Computed values

Compound, Symmetry, System, Theory, Remark, Result, measured
BiSbSe2Te, R3m, "sheet, 1 layer", PBE+D3(BJ), -, ionisation energy 5.56 eV, -
zinc-blende TiC, F-43m, "(110) surface, 11.7 Å film", r²SCAN+rVV10, -, ionisation energy 3.70 eV, -
Ta4N5, I4/m, -, SevenNet-0 (machine-learned potential), -, V/N 11.3 Å3/atom, -
InGaAl2Sb4, I-42m, -, TPSS, -, enthalpy of formation -0.11 eV per atom, -
rock-salt YN, Fm-3m, "(001) surface, 14.7 Å film", PBE, -, theoretical minimum direct band gap 0.220 eV, "bulk YN (Fm-3m): smallest direct gap = 1.45 eV (powder, optical absorption edge)"
ReRu, P-3m1, "(10-10) surface, 9.5 Å film", PBE, -, electronic DOS in a window of about ±0.2 eV centered on the Fermi energy 0.899 states/eV per atom, -
AlIr(11-20) slab, R-3m, 8.4-Å-thick slab, LDA, -, average distance from each atom to its closest neighbor 2.541 Å; distance between the top and bottom atomic planes of the slab 7.166 Å; smallest interatomic separation 2.469 Å, -
ordered In0.5Al0.5N(11-20) slab, P3m1, 5.0-Å-thick slab, PBEsol, -, theoretical minimum direct band gap 0.697 eV, "In0.5Al0.5N (alloy, wurtzite, P63mc): optical gap = 2.56 eV (film, sputtered on sapphire, degenerate n-type 10^20-10^21 cm-3, Burstein-Moss shifted)"
CoCu2(11-20) slab, P-3m1, 3.7-Å-thick slab, PBEsol, -, specific surface energy 2.19 J m-2, -
In2GaSb3, Cm, "antimony-site selenium (next to 2 Ga and 2 In), substituted fraction x = 1/15", r2SCAN, -, "length of lattice vector a 7.834 Å; b lattice parameter 13.59 Å; length of lattice vector c 4.550 Å; ⟨d_NN⟩ (dopant site, 4-fold coordination) 2.738 Å; relative variation of the volume per atom 0.207 %", -
YSc2Ga2N5, R-3m, -, PBEsol, -, length of lattice vector a 3.184 Å; length of lattice vector c 37.76 Å, -
ScGeBiTe4, R3m, "sheet, 1-layer slab", r2SCAN, doubtful: it includes the strain energy of another functional's geometry, enthalpy of formation -0.57 eV per atom, -